First-principles data

Crystal, Symmetry, System, Theory, Remark, Result, measured
2H-WTe2, No. 194, -, rev-vdW-DF2, -, computed energy band gap 0.8 eV, "WTe2 (1T', 6-layer polytype): band gap 0.06 eV (quantum spin Hall monolayer on bilayer graphene/6H-SiC, ARPES)"
LiSr6Al6TaO18, No. 148, -, r²SCAN, -, atomic volume 14 Å³ per atom, -
V3Fe2SiN, No. 227, -, r²SCAN, -, maximum on-site magnetic moment 2.08 μB; magnetic polarization J 0.00 T; modulus of the electron spin polarization P(EF) 0.00 %; energy change from FM to the most stable non-FM ordering -72 meV per magnetic atom, -
Ni4Al3Ge, Im-3m, -, r²SCAN, -, magnetization M 0.0 μB per atom, -
LiGeS2, No. 166, -, r2SCAN+rVV10, -, formation energy -0.7 eV/atom, -
Ge15Si, No. 216, -, r²SCAN, -, D_calc 5.13 g/cm³; energy above the convex hull of competing phases 3 meV per atom; cohesive energy 3.93 eV/atom, -
Ag3CuSi2Te6, P1, (011) surface, r2SCAN+rVV10, -, surface energy γ 0.4 J m⁻², -
Zn3Mn5O8, No. 81, -, r2SCAN+U, -, atomic volume 13 Å³ per atom, -
TlTaW2Se6, No. 189, temperature: 300, Boltzmann equation in r2SCAN+rVV10, -, "average κL at 300 K (BTE, r2SCAN) 5.24 W m⁻¹ K⁻¹; minimum principal component of κph(300 K) from the BTE at the r²SCAN level 0.69 W m⁻¹ K⁻¹; lattice thermal conductivity anisotropy ratio κ_max/κ_min at 300 K (BTE, r2SCAN) 10.85; mean relative phonon linewidth at 300 K (BTE, r2SCAN) 0.60 %; r2SCAN BTE coherent share of κ_lat at 300 K 1.00 %", -
Li5Ni4GaTi2O12, No. 5, -, r²SCAN, -, D_calc 4.93 g/cm³; energy above the convex hull of competing phases 29 meV per atom; cohesive energy 5.20 eV/atom, -
Ru2B, No. 194, (10-11) slab, r²SCAN, -, surface energy γ 2.9 J m⁻², -
Rb2Zn2As2Br, No. 139, -, r²SCAN, -, atomic volume 27 Å³ per atom, -
TbMoN3, I41, -, HSE, 4f levels left out, computed minimum direct band gap 1.71 eV, -
Ag3Cu3Ta2Te8, No. 160, temperature: 300, "Boltzmann equation in PET-MAD, on a structure that the potential relaxed and DFT didn't", -, isotropic average of the lattice thermal conductivity κl at 300 K from MLP-based BTE calculations 1.22 W m⁻¹ K⁻¹; highest principal lattice thermal conductivity at 300 K from the Peierls–Boltzmann equation with a machine-learned force field 1.42 W m⁻¹ K⁻¹; LTC in the most thermally resistive direction at 300 K from the phonon Boltzmann equation with MLIP force constants 1.12 W m⁻¹ K⁻¹; max-to-min anisotropy ratio of the phonon thermal conductivity at 300 K from BTE calculations with a machine-learned force field 1.27; isotropic average of κl at 300 K in the absence of isotopic disorder (MLFF-based Boltzmann transport calculation) 1.22 W m⁻¹ K⁻¹; MLIP-predicted mean relative line width of the phonon modes at 300 K from the Peierls-Boltzmann equation 3.20 %, -
Ca4HfN4, No. 2, -, r²SCAN, -, magnetization M 0.0 μB per atom, -
Pd4ZnAl3, No. 146, -, r²SCAN, -, "plasma frequency anisotropy ωp,mid/ωp,max along the principal axes 1; solar-weighted absorptance of a planar surface 37 %; visible light transmittance of a film 10 nm thick 35 %; localised surface plasmon Q factor (−ε1/ε2) for 800 nm light 0.57; reflectance at 800 nm 61 %; reflectance difference between polarizations at 800 nm 5 points", -
Ir3Ga3Ge4, Im-3m, -, r²SCAN, -, "plasma frequency anisotropy ωp,mid/ωp,max along the principal axes 1; solar-weighted absorptance of a planar surface 48 %; visible light transmittance of a film 10 nm thick 45 %; localised surface plasmon Q factor (−ε1/ε2) for 633 nm light 0.17; reflectance at 633 nm 46 %; reflectance difference between polarizations at 633 nm 0 points", -
GeSiTe3, No. 162, spin-orbit: if heavy, "Eliashberg theory (on r2SCAN's linear response, with PBEsol's spin-orbit correction)", -, "intrinsic coherence length ξ0 (r²SCAN, SOC-corrected where applicable) 131 nm; r2SCAN λ⟨ω²⟩ with spin-orbit correction where applied 133 meV²", -
TiCrRe2, No. 225, -, r²SCAN, -, D_calc 14.07 g/cm³; energy above the convex hull of competing phases 132 meV per atom; cohesive energy 5.99 eV/atom; electronic DOS g(EF) 0.47 per eV per atom, -
Ni2SiO4, Fd-3m, -, r2SCAN+U, -, highest Γ-point phonon frequency without LO–TO splitting 838 cm⁻¹; fraction of the total IR intensity in the strongest line 64 %; integrated molar absorption coefficient of the strongest IR line 3171 km/mol per formula unit; total IR intensity per unit volume 75.25 km/mol per Å³; frequency ω of the phonon with the highest infrared intensity 802 cm⁻¹, highest zone-centre phonon 848 cm⁻¹ (Raman)
GaSnS3, No. 164, -, HSE06+D3, -, computed minimum direct band gap 2.41 eV; D_calc 4.41 g/cm³; energy above the convex hull of competing phases 61 meV per atom, -
Tl2V3O7, No. 12, -, r2SCAN+U, -, bulk elastic modulus 22 GPa, -
In7As5S3, No. 8, -, Boltzmann equation in r2SCAN+rVV10, -, "r2SCAN BTE coherent share of κ_lat at 300 K 2.63 %; lattice thermal conductivity anisotropy ratio κ_max/κ_min at 300 K (BTE, r2SCAN) 2.89; minimum principal component of κph(300 K) from the BTE at the r²SCAN level 1.89 W m⁻¹ K⁻¹; mean relative phonon linewidth at 300 K (BTE, r2SCAN) 1.81 %; average κL at 300 K (BTE, r2SCAN) 4.10 W m⁻¹ K⁻¹; orientationally averaged lattice contribution to the thermal conductivity for a crystallite size of 50 nm at 300 K (vdW-corrected r2SCAN) 1.6 W m⁻¹ K⁻¹", -
LiTa8Mo4N16, No. 123, -, r²SCAN, -, bulk elastic modulus 323 GPa, -